* Hf3PdSi3 (#12): DFT-r2SCAN Hf-site bond distance averaged over the first neighbor shell 2.845 Å
* YAuTe2 (#164): DFT-r2SCAN (remark: doubtful: the gap is so narrow that the bands may be inverted) me* 0.31 m₀
* Mg2Y3Al (P-3m1): DFT (LDA) formation energy per atom -0.24 eV atom⁻¹
* TaPtTe4 (P2/m): rev-vdW-DF2 formation energy per atom -0.21 eV atom⁻¹
* HfTa4W5 (#123): DFT-PBEsol mean atomic volume 16.8 Å³/atom
* CdHgZn2S4 (Pm): DFT-PBEsol Voigt–Reuss–Hill shear modulus 23.97 GPa, E_VRH 64.37 GPa, ν (Hill average) 0.343, polycrystalline P-wave velocity 4.306 km s⁻¹, S-wave velocity of the polycrystalline material 2.105 km s⁻¹
* Ga2In4AsSb5 (#25): B3PW91 (remark: doubtful) calculated minimum vertical band gap 0.489 eV
* C5H13Cl3N2Zn (#4), at 8 GPa: HSE06+D3 mean atomic volume 8.4 Å³/atom; vs lab value: C5H13Cl3N2Zn (P21) at ambient pressure: volume = 11.21 Å³/atom (293 K, diffraction)
* RhFe3 (#59): MACE-MPA-0 (machine-learned potential) mean atomic volume 12.8 Å³/atom
* V4Mn (#166), on the lattice of V4W: DFT (LDA) average DOS within approximately ±0.2 eV of the Fermi level 1.294 states/eV per atom
* Co3Ga2In2 (#166), -1.5% biaxial strain in the (10-10) plane: PET-OMat-S (machine-learned potential) mean atomic volume 15.1 Å³/atom
* Tl2GeSe3 (#2), +1.5% biaxial strain in the (001) plane, other dimensions held: DFT-HSE06 calculated minimum vertical band gap 2.083 eV, hole effective mass (harmonic mean over directions) 0.678 m₀; vs lab value: unstrained Tl2GeSe3 (triclinic, P-1): band gap = 1.7 eV